Calculated properties

| compound | space group | system | method | remark | result | measured |
|---|---|---|---|---|---|---|
| Hf₂Sn | Cmmm | - | HSEsol | - | bulk modulus B 122 GPa | - |
| LaMnSbO₆ | P312 | -2% biaxial strain in the (10-10) plane | MACE-MPA-0 (machine-learned potential) | - | volume per atom 13.2 Å³/atom | - |
| Ti3N2O3 | Cmcm | - | r2SCAN meta-GGA | - | theoretical VBM–CBM gap 1.86 eV | - |
| SrScZn₂Ga₂ | P3̄m1 | on the lattice of SrYZn2Ga2 | DFT (PBEsol) | - | lowest q = 0 optical phonon frequency ν_opt (minus sign if imaginary) 77.40 cm^-1 | - |
| AlGaP₂O₈ | Cm | on the lattice of AlGaV2O8 | HSE06 hybrid DFT | - | theoretical VBM–CBM gap 3.35 eV | - |
| Hf2RuRh | P4/mmm | - | r2SCAN meta-GGA | - | ρλ perpendicular to the c-axis 10.68 10⁻¹⁶ Ω m²; ρλ along the c-axis 10.02 10⁻¹⁶ Ω m² | - |
| Cs₂SnHgI₆ | R3̄ | - | DFT (PBEsol) | doubtful; without LO-TO splitting | top zone-centre optical mode 115 cm^-1 | - |
| Sc₉Hf₂Zr | Immm | - | MACE-MPA-0 (machine-learned potential) | - | VRH shear modulus G 36.29 GPa; aggregate Young's modulus Y (VRH) 89.62 GPa; highest Γ-point phonon frequency of the simulation cell 198.4 cm^-1; ΔH_mix relative to Sc₃Zr (I4/mmm) and Sc₃Hf (I4/mmm) 0.363 meV/atom; VRH Poisson's ratio 0.235; longitudinal sound velocity v_l (polycrystalline) 4.574 km/s | - |
| Na₂InGaSe₄ | I4̄2m | - | DFT (PBEsol) | without LO-TO splitting | top zone-centre optical mode 265 cm^-1 | - |
| Al₂O₃ | R3̄ | - | PET-OMAD-S+D3(BJ) (machine-learned potential) | - | volume per atom 8.9 Å³/atom | Al2O3 (R-3c): volume 8.47 Å³/atom (diffraction) |
| PbLaS₂F | P4/nmm | on the lattice of BaLaS2F | HISS+SOC | - | theoretical minimum direct band gap 1.742 eV | - |
| AgSO₄ | P1̄ | - | r2SCAN meta-GGA | - | electronic DOS in a window of about ±0.4 eV centered on the Fermi energy 0.316 states/eV per atom | - |
| KNa₂YCl₆ | R3 | - | PET-OMAD-S (machine-learned potential) | - | elastic stiffness coefficient c44 8.12 GPa; VRH Poisson's ratio 0.332; longitudinal sound velocity v_l (polycrystalline) 3.478 km/s; polycrystalline transverse sound velocity 1.744 km/s; elastic Debye temperature θ_D 192.2 K | - |
| Na₂Li₂HfO₄ | C2/m | - | DFT (PBEsol) | without LO-TO splitting | top zone-centre optical mode 632 cm^-1 | - |
| Al₃NP₂ | P4̄m2 | +3% uniaxial strain along [001] | LAK | - | theoretical VBM–CBM gap 0.86 eV | - |
| Hf₂VCN₂ | Imm2 | - | DFT (PBEsol) | not the ground state; doubtful | theoretical VBM–CBM gap 0.00 eV | - |
| Ba₂SrPbTe₃S | Pm | - | PET-MAD-S 1.6 (machine-learned potential) | - | E_form -1.76 eV/atom | - |
| cubic double perovskite Ba₂ScTaO₆ | - | - | r2SCAN+rVV10 | - | theoretical VBM–CBM gap 3.64 eV | band gap 4.66 eV (powder, diffuse reflectance) |
| Ba2CaB2Te2Se4 | P-1 | - | r2SCAN meta-GGA | - | hole effective mass (harmonic mean over directions) 1.029 m_e; VRH shear modulus G 12.21 GPa; aggregate Young's modulus Y (VRH) 31.81 GPa; VRH Poisson's ratio 0.303; longitudinal sound velocity v_l (polycrystalline) 3.118 km/s | - |
| NaLiBe₂Bi₂ | P3̄m1 | - | r2SCAN meta-GGA | doubtful | ε_∞ (isotropic average) 11.66; polarization-averaged long-wavelength refractive index 3.415 | - |
| Be₂SnGeP₄ | I4̄ | - | r2SCAN meta-GGA | - | theoretical VBM–CBM gap 1.18 eV | - |
| CuAgB₂S₂Se₂ | C2 | -0.8% biaxial strain in the (010) plane | mBJ | - | theoretical minimum direct band gap 2.351 eV | - |
| KNa₂As | Fm3̄m | - | DFT (PBEsol) | - | lowest q = 0 optical phonon frequency ν_opt (minus sign if imaginary) 98.08 cm^-1; mean κ_lat (T = 300 K) 0.827 W/m·K; lattice thermal conductivity (κ_xx + κ_yy + κ_zz)/3 at 300 K with one isotope per element 0.827 W/m·K | - |
| RbBrCl₂ | R3̄m | - | TASK | doubtful | average electron effective mass 2.01 m_e | - |
| Cu2S | Pn-3m | - | r2SCAN meta-GGA | without LO-TO splitting | top zone-centre optical mode 434 cm^-1 | - |
| Ag₂GaAl₂ | P2/m | - | PET-OMat-S (machine-learned potential) | - | volume per atom 18.1 Å³/atom | - |
| monoclinic NiP₂ | - | +3% biaxial strain in the (010) plane | GAM | - | strain-induced change in total energy 17.93 meV/atom; average in-plane stress (σ_xx + σ_yy)/2 (tensile > 0) 6.286 GPa | - |
| SrMg₂InAl | I4mm | - | r2SCAN meta-GGA | - | density 3.436 g cm⁻³; average nearest-neighbor distance ⟨d_NN⟩ 2.939 Å; a 4.641 Å; lattice parameter c 12.47 Å; Al-site bond length averaged over the 5 nearest neighbours 2.840 Å | - |
| NaAgPtCl6 | P312 | - | DFT (PBEsol) | doubtful | ε_∞ (isotropic average) 4.043; polarization-averaged long-wavelength refractive index 2.011 | - |
| SrCaNi₂Ag₂Si₄ | C222 | - | HISS | - | volume per atom 17.5 Å³/atom | - |
| Sr4PBiO | I4mm | - | HSE06 hybrid DFT | - | theoretical VBM–CBM gap 1.67 eV | - |
| MgYPd₄ | F4̄3m | - | HSE06 hybrid DFT | - | bulk modulus B 124 GPa | - |